DFT results

- tetragonal SrTiO3 [I4/mcm], +2% uniaxial strain along [100]: r²SCAN+D3(BJ) theoretical band gap 2.20 eV; vs experimental value: unstrained SrTiO3 (perovskite, I4/mcm): band gap 3.26 eV (single crystal, 3 K, optical absorption)
- rhombohedral Cd2Mg5O7 [R3m]: PBEsol0+SOC theoretical band gap 2.22 eV
- trigonal In4Al2P3As3 [P3m1], external pressure of 4 GPa: PBE0 theoretical band gap 2.38 eV
- hexagonal InGaSSe [P63mc], under +1.5% shear between [1-100] and [0001]: r²SCAN+D3(BJ) theoretical band gap 1.10 eV
- MgCdSi2P4 [I-4], -2.4% biaxial strain in the (001) plane: GGA-PBEsol theoretical band gap 1.58 eV
- O1-nickel dioxide [P-3m1], +1.6% [1-100] uniaxial strain: M06-SX theoretical band gap 2.99 eV
- rhombohedral KN3 (potassium azide) [R-3m]: DD-RSH-CAM theoretical band gap 8.05 eV
- rhombohedral PtTe [R-3m]: N12-SX theoretical band gap 0.00 eV; vs experimental value: band gap 0 eV (a metal, no gap)
- orthorhombic Al2S2BrI [Pmm2]: rVV10 theoretical band gap 1.67 eV
- zinc-blende ZnS [F-43m], +3% shear strain between [110] and [001]: GGA-PBEsol theoretical band gap 1.99 eV; vs experimental value: unstrained ZnS (sphalerite, F-43m): band gap 3.6 eV
- 1T-TiTe2 [P-3m1], +0.5% uniaxial strain along [1-100]: HSE06+D3(BJ) theoretical band gap 0.00 eV; vs experimental value: unstrained TiTe2 (P-3m1): band gap 0 eV (metallic, no gap)
- tetragonal Cd5Al3 [P4/mmm]: r²SCAN theoretical band gap 0.00 eV
- tetragonal RbMg4P2As [P4/mmm], +2.4% [100] uniaxial strain: HSE theoretical band gap 1.80 eV
- trigonal Ga5AlAs6 [P31m]: DFT-LDA theoretical band gap 0.49 eV
- tetragonal NbNi [P4/nmm]: WC theoretical band gap 0.00 eV
- tetragonal K2HgSiSe4 [I-42m], +1.2% [001] uniaxial strain: M11 theoretical band gap 6.93 eV
- rhombohedral CoSnF6 [R-3]: N12-SX theoretical band gap 4.73 eV
- tetragonal Cu3GaS4 [I-42m]: HSE theoretical band gap 0.00 eV
- 1T-silicon ditelluride, +2% [11-20] uniaxial strain: HISS+SOC theoretical band gap 0.00 eV
- trigonal W3TiC2Si2 [P3m1]: HSE theoretical band gap 0.00 eV
- hexagonal titanium diboride: sX-LDA theoretical band gap 0.00 eV; vs experimental value: band gap 0 eV (a metal, no gap)
- orthorhombic Y2GeSi2 [Immm]: r²SCAN+D3(BJ)-ATM theoretical band gap 0.00 eV
- NiAs-type SnCu [P63/mmc], -1.2% biaxial strain in the (10-10) plane: TM theoretical band gap 0.00 eV
- rhombohedral FePtO3 [R-3]: HSE (remark: not the ground state) theoretical band gap 0.00 eV
- rhombohedral CsInBr2 [R-3m]: mBEEF theoretical band gap 3.27 eV
- tetragonal LiKSO4 [I-4]: DD-RSH-CAM theoretical band gap 10.86 eV
- AgTlS [P-6m2]: N12-SX theoretical band gap 0.40 eV
- BaLaAuO4 [I4mm]: GGA-PBEsol theoretical band gap 0.00 eV
- Co7In [Fm-3m], on the lattice of Rh7In: HSEsol theoretical band gap 0.00 eV
- wurtzite magnesium telluride, -2% [11-20] uniaxial strain: DD-PBE0 theoretical band gap 3.62 eV; vs experimental value: unstrained MgTe (β, wurtzite, P63mc): band gap 3.49 eV (direct)
- rhombohedral GaAl3BAs5 [R3m], -0.75% biaxial strain parallel to (0001): DD-r²SCANH+SOC theoretical band gap 0.94 eV
- rhombohedral ScAgSe2 [R3m]: optB88-vdW theoretical band gap 0.96 eV